Calculated properties

Formula  Space group  System  Theory  Remark  Result  experiment
tetragonal Ag1 Nb1 Zn2  P4/mmm  -  DFT (r2SCAN)  -  ρ 8.770 g/cm^3; mean NN distance 2.775 Å; a-axis lattice constant 2.852 Å; cell parameter along the c axis 7.719 Å; average Zn-site bond length (12 nearest neighbors) 2.811 Å  -
tetragonal Ge1 Nb1 P1  P4/nmm  -  HISS  -  bulk modulus B0 182 GPa  -
orthorhombic Li3 Se2 Ta1 Te2  Cmm2  -  r2SCAN+D3(BJ)  -  min. optical phonon freq. at Γ (imag. as negative) 39.20 1/cm; mean high-frequency relative permittivity 3.857; directionally averaged long-wavelength refractive index 1.964  -
tetragonal Ba1 Pd1 Te1  I41md  -  PET-OMAD-S (machine-learned potential)  -  bulk modulus B0 55 GPa  -
trigonal ordered Cd0.125Hg0.5Zn0.375Te  P3m1  -  OFR2  doubtful: the gap is so narrow that the bands may be crossed or inverted  calculated bandgap energy 0.1 eV  -
rhombohedral LaFeO3  R-3c  -  DFT (PBEsol)  -  magnetic moment 0.6 Bohr magnetons per atom  LaFeO3 (orthorhombic perovskite, Pnma): saturation moment per atom = 0.0088 μB (single crystal, in a saturating field, weak ferromagnetic moment of canted antiferromagnet, bulk)
Mo2SSe2Te  R3m  -1.2% biaxial strain in the (0001) plane  r2SCAN+D3(BJ)  without LO-TO splitting  ω_max(Γ) 437 1/cm  -
cubic Pt1 Si1 Ti1  F-43m  -  PET-OMAD-S (machine-learned potential)  -  bulk modulus B0 179 GPa  -
rhombohedral Mo3 N1  R-3c  -  DFT (r2SCAN)  -  volume 13 Å3/atom  -
hexagonal Cu1 Ga1 Zr1  P-6m2  -  SevenNet-0 (machine-learned potential)  doubtful: it relaxed to a cell whose proportions differ from the given one's by over 8%  volume 17 Å3/atom  -
cubic Al3 B1 N4  P-43m  -  SOGGA  -  min. optical phonon freq. at Γ (imag. as negative) 328.3 1/cm  -
monoclinic ordered AgGaTe1.5S0.5  C2  -  PET-OMAD-S+D3(BJ) (machine-learned potential)  -  bulk modulus B0 39 GPa  -
CaBi2S4  R-3m  -  HSE06+D3(BJ)  -  volume 24 Å3/atom  -
trigonal In2 N6 Sc3 Y1  P3m1  -  DFT (r2SCAN)  -  formation enthalpy -1.4 eV per atom  -
NiAl4  I4/mmm  -  MS1  -  volume 15 Å3/atom  -
monoclinic ordered Sc0.25Ga0.25Al0.5N  Cm  -  TASK  -  me* 0.32 m_0  -
monoclinic ordered In0.5Ga0.5As0.25P0.5Sb0.25  P2  (100)-plane biaxial strain: +2%, cell clamped out of plane  hybrid DFT (HSE06)  -  calculated minimum direct band gap 0.389 eV  -
hexagonal Cd5 La1  P6/mmm  -  DFT (LDA)  -  volume 22 Å3/atom  -
orthorhombic Nb1 Pt3  Fmmm  -  hybrid DFT (HSE06)  -  volume 15 Å3/atom  Nb1 Pt3 (P21/m): volume = 15.35 Å³/atom (diffraction)
orthorhombic Ag1 Sc2 Zn1  Cmcm  -  HISS  -  density of states within about 0.2 eV of the Fermi energy 0.442 states/eV per atom  -
Sr2Mg2PdPtSi4  C222  +2.25% biaxial strain in the (100) plane  DFT (r2SCAN)  without LO-TO splitting  ω_max(Γ) 359 1/cm  -
cubic double perovskite Sr2AlNbO6  -  (110) biaxial strain, ε = +1%  DFT (LDA)  -  energy difference ΔE with respect to the unstrained lattice 2.583 meV per atom; mean in-plane stress σ∥ (positive = tensile) 3.819 GPa  -
monoclinic O8 Pb2 Ti3  C2/m  (010) biaxial strain, ε = +1%  DFT (r2SCAN)  -  a-axis lattice constant 12.54 Å; unit cell dimension b 5.974 Å; cell parameter along the c axis 5.196 Å; ρ 6.221 g/cm^3; mean NN distance 2.001 Å; distance from lead to the closest atom in its first coordination shell 2.284 Å  -
tetragonal ordered MnFe2Al1.5In1.5  I4/mmm  -  DFT (PBEsol)  -  ρ 7.491 g/cm^3; a-axis lattice constant 3.944 Å; mean Al–neighbor distance (8 nearest neighbors) 2.672 Å; mean In–neighbor distance (8 nearest neighbors) 2.671 Å  -